First-principles data

- TaMo2C2 in P4/mbm: GGA-PBEsol V/N 11.2 Å³ per atom
- Hg2 Mg1 S3 in Cm, no. 8: LDA V/N 23.5 Å³ per atom
- Ga1 Ge3 Ta4 V4 in P2/m, no. 10: r²SCAN V/N 15.0 Å³ per atom
- Ta4ReMo2Ir in Pmmm: LDA V/N 15.9 Å³ per atom
- Ba2 Ir2 O1 S3 in Pm, no. 6: MACE-MPA-0 (machine-learned potential) V/N 22.8 Å³ per atom
- Sc7 Si1 Zr1 in Fmm2, no. 42: HSE V/N 22.8 Å³ per atom
- Mg3 Rh4 Ti1 in R-3m, no. 166: r²SCAN V/N 14.6 Å³ per atom
- Al1 Ru2 Ta3 in P4/mmm, no. 123: SevenNet-l3i5 (machine-learned potential) V/N 16.3 Å³ per atom
- Au3 Ba4 in C2/m, no. 12: HISS V/N 43.8 Å³ per atom
- In6 Ni1 Rh5 in P2/m, no. 10: r2SCAN+rVV10 V/N 16.1 Å³ per atom
- gallium tantalate (GaTaO4) in C2/m, no. 12: GGA-PBEsol V/N 12.5 Å³ per atom
- As2 Ca6 Ni1 in P-62m, no. 189: r²SCAN V/N 26.5 Å³ per atom
- indium phosphide (InP) in P42/mnm, no. 136: r²SCAN V/N 27.1 Å³ per atom; vs lab value: InP (F-43m): volume 25.03 Å³/atom (diffraction)
- Al4 Co1 Cu3 in P4/mmm, no. 123: GGA-PBEsol V/N 12.5 Å³ per atom
- niobium pentoxide (Nb2O5) in C2/m, no. 12: AM05 (remark: doubtful: a label or description may not fit the structure that was computed) V/N 17.4 Å³ per atom; vs lab value: Nb2O5 (C2/c): volume 11.91 Å³/atom (diffraction)
- Al1 Au1 La4 Zn2 in C2/m, no. 12: r²SCAN V/N 26.9 Å³ per atom